According to GLLB-SC, an isolated sheet of SnSe (tin(II) selenide) has a calculated smallest direct gap of 1.798 eV. At the HSE06@PBE level, tetragonal HfGeO4 (hafnium germanate) (I-4m2) shows a calculated smallest direct gap of 5.380 eV. According to PBE0@PBE, Cd2SSe (P-4m2) (+3.6% shear strain between [100] and [001]) has a calculated smallest direct gap of 2.311 eV. At the PBE0@PBE level, wurtzite zinc telluride (P6_3mc) shows a calculated smallest direct gap of 2.916 eV. When ZnTe (P63mc) is measured, the band gap is 2.3 eV (nanostructure, micro-photoluminescence of single nanowires at room temperature). According to GW (G0W0@PBEsol), cubic perovskite lanthanum aluminum oxide (ε_biax = -3% in the (110) plane) has a calculated smallest direct gap of 4.631 eV. In experiments on unstrained LaAlO3 (R-3c), the band gap is 5.6 eV (single crystal, optical measurement). According to GW (G0W0@PBE), cubic NbCoSn (F-43m) (ε_biax = -1.5% in the (001) plane) has a calculated smallest direct gap of 1.651 eV. According to DFT (r2SCAN), HfSn2N4 (Pm) (on the lattice of GeSn2N4) has a calculated smallest direct gap of 1.298 eV. At the PBE0@PBE level, YGaAl4N6 (Cm) (+0.5% biaxial strain in the (001) plane) shows a calculated smallest direct gap of 4.709 eV. At the PBE0@PBE level, CsSrBr3 (Pnma) (+3% biaxial strain in the (001) plane, other dimensions held) shows a calculated smallest direct gap of 6.220 eV. According to DFT-PBE, a sheet of Pt2SSe3 (on the lattice of Ge2SSe3) has a calculated smallest direct gap of 1.403 eV. At the HSE06@PBE level, an isolated sheet of WMoS4 (biaxial in-plane strain ε = +2%) shows a calculated smallest direct gap of 2.053 eV. According to DFT-PBEsol, monoclinic ZrSiO4 (zirconium(IV) silicate) (P2_1/c) has a calculated smallest direct gap of 2.741 eV. According to DFT-PBEsol, tetragonal In2GaAl3P6 (P-4m2) (ε_biax = -2% in the (110) plane) has a calculated smallest direct gap of 1.390 eV. According to DFT (r2SCAN), hexagonal WMoSe4 (P-6m2) (ε_biax = +1% in the (0001) plane) has a calculated smallest direct gap of 1.330 eV. When unstrained WMoSe4 (alloy, P63/mmc) is measured, the smallest direct gap is 1.56 eV (optical absorption at room temperature). According to GW (G0W0@PBE), GaAlN2 (P3m1) (+1% biaxial strain in the (0001) plane) has a calculated smallest direct gap of 3.963 eV. According to PBE0@PBE, monoclinic Pb2Si3C5 (Cm) has a calculated smallest direct gap of 2.491 eV. According to DFT-PBE, Cd3ZnS3Se (R3m) has a calculated smallest direct gap of 1.001 eV. At the PBE0@PBE level, Li4TeO5 (P-1) shows a calculated smallest direct gap of 5.602 eV. At the DFT-PBEsol level, monoclinic sodium hexafluoroscandate (+2% biaxial strain parallel to (001), zero out-of-plane strain) shows a calculated smallest direct gap of 6.749 eV. According to DFT-PBEsol, orthorhombic Mg3Zn5Te8 (Pmm2) (Pmm2 configuration, 54% heteroatomic pairs) has a calculated smallest direct gap of 1.438 eV. At the r²SCAN+D4 level, AgHF2 (R-3m) (on the lattice of NaHF2) shows a calculated smallest direct gap of 1.651 eV. According to hybrid DFT (HSE06), trigonal Tl2Ga2SSe3 (P3m1) (remark: doubtful: the step to a band edge, which was taken from another method's bands, may not hold here) has a calculated smallest direct gap of 0.461 eV. According to HSE06@PBE, trigonal SnO2 (tin(IV) oxide) (P3_221) (pressure: 4 GPa) has a calculated smallest direct gap of 2.954 eV. Experiment gives SnO2 (P42/mnm) at ambient pressure a band gap of 3.6 eV (bulk). At the hybrid DFT (HSE06) level, an isolated sheet of SnPtS4 shows a calculated smallest direct gap of 2.696 eV. According to DFT-PBE, orthorhombic HfZr2O6 (Immm) (pressure: 4 GPa) has a calculated smallest direct gap of 3.821 eV. According to PW91, trigonal PbCdSe2 (P3m1) has a calculated smallest direct gap of 1.646 eV. At the WC level, monoclinic Cd2SnSiN4 (Pc) (+1.5% shear deformation between [010] and [001]) shows a calculated smallest direct gap of 0.603 eV. According to LDA+SOC, cubic Si7Ge (P-43m) (+2.4% biaxial strain parallel to (001), zero out-of-plane strain) has a calculated smallest direct gap of 0.254 eV. At the GW (G0W0@PBEsol) level, monoclinic Ge2Si (C2/m) shows a calculated smallest direct gap of 1.423 eV. At the revPBE level, rhombohedral perovskite caesium germanium iodide shows a calculated smallest direct gap of 0.401 eV. Experimentally, it has a band gap of 1.6 eV. According to hybrid DFT (HSE06), trigonal LaScO3 (lanthanum scandium oxide) (P3m1) (pressure: 4 GPa) has a calculated smallest direct gap of 5.484 eV. In the lab, LaScO3 (Pnma) at ambient pressure shows a band gap of 6.0 eV (onset of optical conductivity). At the GW (G0W0@PBE) level, cubic K2TaBiO6 (Fm-3m) (lattice fixed to that of K2TaNbO6) shows a calculated smallest direct gap of 2.873 eV.